At the PBEsol level, the (110) surface of B2 ScAg (Pm-3m) (9.6 Å film) shows a work function of 3.67 eV.
According to LDA, the fcc copper (110) surface (18.9 Å thin film) has a work function of 4.53 eV. Experimentally, it has a work function of 4.5 eV (single crystal, (110) face, angle-resolved photoemission).
According to LDA, the (0001) surface of LiZn3 (P63/mmc) (4.4 Å film) has a work function of 3.85 eV.
At the optB88-vdW level, the CoCuNi (100) surface (#44) (6.2 Å thin film) shows a work function of 4.32 eV.
At the r2SCAN level, the (010) surface of monoclinic NbTe2 (C2/m) (5.5 Å film) shows a work function of 5.26 eV.
According to optB86b-vdW, a thin (110)-oriented layer of FeNi (~9 Å slab cut parallel to {100} of the cubic parent structure, with Mn occupying the outermost Fe sites) has a work function of 4.56 eV.
At the PBE level, the (0001) surface plane of tantalum digermanide (TaGe₂) (#180) (11.2 Å thin film) shows a work function of 4.30 eV.
According to PBE+D3(BJ), a 2D slab of 1T-tantalum disulphide (#164) (2L) has a work function of 5.10 eV. Experimentally, TaS2 (P-3m1) has a work function of 5.2 eV.
At the PBEsol level, the Ag₂Al₅Cu₂Ni (010) surface (#8) (4.1 Å thin film) shows a work function of 4.52 eV.
According to PW91, a thin (111)-oriented layer of zirconium (Zr) (approximately 10 Å thick) has a work function of 4.48 eV.
According to PBE, a thin (11-20)-oriented layer of elemental bismuth (Bi) (approximately 14 Å thick) has a work function of 4.01 eV.
According to PBEsol, the AgGeSc (10-10) surface (#189) (15.7 Å thin film) has a work function of 4.32 eV.
According to PBEsol, the Heusler Co₂FeGe (110) surface (#225) (4.0 Å thin film) has a work function of 4.73 eV.
According to LDA, the CoNiSi₄ (101) surface (#123) (9.2 Å thin film) has a work function of 5.14 eV.
At the r2SCAN level, the tetragonal zirconium trialuminide (100) surface (6.0 Å thin film) shows a work function of 4.38 eV. Experimentally, ZrAl3 (phase not stated) has a work function of 3.31 eV (1400 K, approximate).
At the PBEsol level, the IrZr₂ (101) surface (#140) (4.3 Å thin film) shows a work function of 3.69 eV.
According to LDA, a thin (100)-oriented layer of Ge₂NbSi₂W (slab thickness of about 12 Å, indexed in the ordered cell, Ge atoms nearest the surface replaced with Pt) has a work function of 5.07 eV.
At the LDA level, the (100) surface of NiPdGe2 (Pmn21) (8.8 Å film) shows a work function of 4.84 eV.
According to LDA, the PdPtTe₄ (010) surface (#14) (13.5 Å thin film) has a work function of 4.75 eV.
At the PBEsol level, the B2 ruthenium monoaluminide (110) surface (4.2 Å thin film) shows a work function of 4.82 eV.
According to rev-vdW-DF2, the CN₂Ta₃ (010) surface (#38) (13.7 Å thin film) has a work function of 4.70 eV.
According to PBEsol, a thin (111)-oriented layer of gold (Au) (approximately 12 Å thick) has a work function of 5.29 eV.
According to BLYP, the monoclinic C₅Nb₆ (110) surface (9.0 Å thin film) has a work function of 2.62 eV.
At the PBE level, a (100) film of InBi (about 10 Å thick, with As for the outermost Bi) shows a work function of 4.24 eV.